Calculated properties

Q: What does rev-vdW-DF2 give for BaGaAlS4 (space group P4/nbm)?
A: The volume per atom is 26.1 A^3/atom.

Q: What does vdW-DF3-opt2 give for AgAlO2 (silver aluminium oxide) (space group P6_3/mmc)?
A: The volume per atom is 11.2 A^3/atom.
In the lab, it shows a volume of 11.09 Å³/atom (diffraction).

Q: What does LDA give for TlCu3SeS (space group C2/m)?
A: The volume per atom is 17.4 A^3/atom.

Task: estimate the r²SCAN+rVV10 result for Pd2Cu2InSn (space group I4mm).
Answer: volume per atom 16.4 A^3/atom

Q: What does HSEsol give for CsErS2 (space group R-3m)?
A: The volume per atom is 27.7 A^3/atom.

Task: estimate the MACE-MPA-0 (machine-learned potential) result for BaZn2P2 (space group Fmmm) (remark: doubtful: it relaxed to a cell whose proportions differ from the given one's by over 8%).
Answer: volume per atom 20.9 A^3/atom
When BaZn2P2 (I4/mmm) is measured, the volume is 21.37 Å³/atom (diffraction).

Q: What does GFN1-xTB (tight binding) give for GeSi8C (space group R3m) (at 4 GPa)?
A: The volume per atom is 19.2 A^3/atom.

Q: What does PBEsol give for CoNi2 (space group Fmmm)?
A: The volume per atom is 10.4 A^3/atom.

Q: What does SCAN+rVV10 give for BaCaB2O5 (space group C2)?
A: The volume per atom is 13.1 A^3/atom.

Q: What does PBEsol give for Ta3Cr (space group P4/mmm)?
A: The volume per atom is 16.1 A^3/atom.

Q: What does SOGGA give for Zr6Zn4InSn (space group I4/mmm)?
A: The volume per atom is 18.8 A^3/atom.

Task: estimate the PBEsol result for Sn3Ge2C (space group I-4m2) (-2% uniaxial strain along [001]).
Answer: volume per atom 23.7 A^3/atom

Task: estimate the LAK result for VGe (space group P2_13).
Answer: volume per atom 14.6 A^3/atom

Task: estimate the GFN1-xTB (tight binding) result for rock-salt indium mononitride (space group Fm-3m) (+3% uniaxial strain along [110]).
Answer: volume per atom 14.5 A^3/atom
In the lab, unstrained InN (P63mc) shows a volume of 15.39 Å³/atom (diffraction).

Task: estimate the PET-OMAD-S (machine-learned potential) result for Zn2ZrN2 (space group P-3m1).
Answer: volume per atom 12.3 A^3/atom

Task: estimate the PBEsol result for Hf3VC4 (space group Pm-3m).
Answer: volume per atom 11.5 A^3/atom

Q: What does r²SCAN+rVV10+SOC give for Sc3HfZr2P6 (space group C2/m)?
A: The volume per atom is 18.3 A^3/atom.

Q: What does EAM (force field) give for AgCu5 (space group P4/mmm) (at 5 GPa)?
A: The volume per atom is 12.4 A^3/atom.

Q: What does PBEsol give for L1₂-ordered Pt3Ag?
A: The volume per atom is 15.3 A^3/atom.
Measurements on it find a volume of 14.83 Å³/atom (diffraction).

Task: estimate the r²SCAN result for Pb3Si5 (space group R3m).
Answer: volume per atom 27.1 A^3/atom

Q: What does MS1 give for BeCu2SnTe4 (space group I-42m)?
A: The volume per atom is 26.6 A^3/atom.

Q: What does PBEsol give for TaV3Ge2C2 (space group P3m1)?
A: The volume per atom is 12.2 A^3/atom.

Q: What does PBEsol give for FeCoSi4 (space group I422)?
A: The volume per atom is 11.9 A^3/atom.

Q: What does r²SCAN give for Ta3C2P (space group P6_3/mmc)?
A: The volume per atom is 12.6 A^3/atom.

Task: estimate the MACE-MPA-0 (machine-learned potential) result for Ti3Mg2 (space group R-3m) (-2.4% biaxial strain in the (0001) plane).
Answer: volume per atom 18.3 A^3/atom

Q: What does HSE06+D3(BJ) give for HfSnS2Se2 (space group P-1)?
A: The volume per atom is 23.2 A^3/atom.

Q: What does HSE06 give for Hf2Sn (space group Cmmm) (+2% biaxial strain in the (100) plane)?
A: The volume per atom is 22.0 A^3/atom.

Task: estimate the rVV10 result for CaZnSi (space group I41md).
Answer: volume per atom 21.5 A^3/atom

Q: What does HSE12s give for MgSnTe2 (space group R-3m)?
A: The volume per atom is 29.2 A^3/atom.

Q: What does r²SCAN give for AuCu3 (space group I4/mmm)?
A: The volume per atom is 13.0 A^3/atom.
In experiments on AuCu3 (Pm-3m), the volume is 13.08 Å³/atom (diffraction).

Task: estimate the PET-MAD-S 1.6 (machine-learned potential) result for In2Al3As5 (space group I-4m2) (at 2 GPa).
Answer: volume per atom 24.2 A^3/atom

Q: What does MS1 give for NbRuSi (space group P-6m2) (+3% biaxial strain in the (10-10) plane)?
A: The volume per atom is 15.2 A^3/atom.